First-principles data

1. tetragonal GeO2, (110) facet, film 9.4 angstroms in thickness: PBEsol+D3(BJ) ionization energy 7.61 eV
2. PtS2 [P-3m1, no. 164], isolated sheet, 1 monolayer: PBE+D3(BJ) ionization energy 6.37 eV
3. HfTiO4 [P21/m], (010) surface, 5.8 Å film: DFT (PBEsol) ionization energy 7.60 eV
4. MgTiO3 [C2/m, no. 12], (001) facet, film 6.4 angstroms in thickness: DFT (PBEsol) ionization energy 6.82 eV
5. LaAgO2 [R-3m, no. 166], (11-20) facet, film 3.8 angstroms in thickness: HSE06@PBE ionization energy 5.75 eV
6. 4H-GaSe, isolated sheet, 1 monolayer: DFT-LDA ionization energy 6.02 eV; vs expt.: GaSe (P-6m2): ionisation energy = 5.4 eV (ultraviolet photoemission in ultrahigh vacuum)
7. Pb2SSe [P4mm], (110) surface, 12.3 Å film: HSE06 hybrid DFT ionization energy 4.72 eV
8. InTe [P63/mmc, no. 194], isolated sheet, 3-layer-thick film: PBE+D3(BJ) ionization energy 4.89 eV
9. AgNO2 [Imm2, no. 44], isolated sheet, 2-layer-thick film: PBE+D3(BJ) ionization energy 6.46 eV
10. ordered Si0.5Ge0.5 [Pmma, no. 51], (100) facet, film thickness: 7.9 Å, termination: H: DFT (PBEsol) ionization energy 4.57 eV
11. 3C-SiC [F-43m, no. 216], (110) facet, film thickness: 7.7 Å, termination: H: DFT (PBE) ionization energy 5.13 eV
12. SnSi2Ge3 [I-4m2, no. 119], (100) facet, film thickness: 4.0 Å, termination: H: RPBE ionization energy 4.56 eV